Compound & Space group & Case & Theory & Remark & Result & experiment \\
\hline
corundum-type V2O3 & R-3c & - & HSE06+D3 & - & calculated direct band gap 2.10 eV & V2O3 (C2/c): band gap = 0.6 eV (at an unstated temperature) \\
WCl₄ & C2/m & - & BEEF-vdW & - & spin magnetic moment μS on the tungsten atom 0.00 μ_B & - \\
K₂Mn(SO₄)₂·2H₂O & P1̄ & - & PBE+D3 & D3 may have made this false & average volume per atom 11.9 Å³/atom & volume = 11.94 Å³/atom (diffraction) \\
rock-salt PbSe & Fm-3m & - & GGA-PBEsol & - & cell length a 6.100 Å & a = 6.14 Å (cubic) \\
MnP-type IrSi & - & - & rev-vdW-DF2 & - & net magnetic moment μ 0.00 μB/atom & - \\
hexagonal Sc₃In & P6₃/mmc & - & PBE0 & - & Debye temperature 356 K & Debye temperature = 343 K (from elastic constants, sound velocity) \\
α-NaFeO2-type KBiSe₂ & - & - & rev-vdW-DF2 & - & cell length a 4.275 Å; cell parameter along the c axis 22.931 Å & a = 4.264, c = 23.029 Å (298 K, synchrotron powder diffraction) \\
monoclinic NaSbS₂ & - & r2SCAN-optimized structure & HSE & - & calculated direct band gap 1.59 eV & NaSbS2 (alloy, Fm-3m): smallest direct gap = 2.0 eV (film, optical absorption) \\
chalcopyrite CuFeS₂ & - & - & DFT-LDA & without LO-TO splitting & ω_max(Γ) 427 1/cm & - \\
calcite-type FeBO₃ & R3̄c & - & r²SCAN & the highest polar mode's & TO phonon frequency at Γ 1198 1/cm & - \\
KEuGeS₄ & P2₁ & - & r²SCAN & - & average volume per atom 26.4 Å³/atom & volume = 25.33 Å³/atom (167 K, diffraction) \\
alpha-BeH₂ & Ibam & - & HSE & - & calculated band gap 6.67 eV & - \\
inverse spinel MgIn₂S₄ & Imma & r2SCAN-optimized structure & G₀W₀@PBE & - & calculated direct band gap 2.02 eV & - \\
3R-CuInO₂ & - & - & r²SCAN+rVV10 & without LO-TO splitting & ω_max(Γ) 679 1/cm & highest zone-centre phonon = 678 cm⁻¹ (3-layer polytype, powder, Raman) \\
rock salt TmTe & Fm3̄m & 4f electrons not frozen in the core & GGA-PBEsol & - & TO phonon frequency at Γ 133 1/cm & zone-centre TO phonon = 115 cm⁻¹ (IR reflectivity) \\
monoclinic KClO₃ & P2₁/m & - & GGA-PBE & - & cell length a 4.745 Å; lattice constant b 5.739 Å; cell parameter along the c axis 7.416 Å; unit-cell angle β 110.41 deg & a = 4.657, b = 5.591, c = 7.099 Å (single crystal, single-crystal X-ray diffraction, on the paper's own axes) \\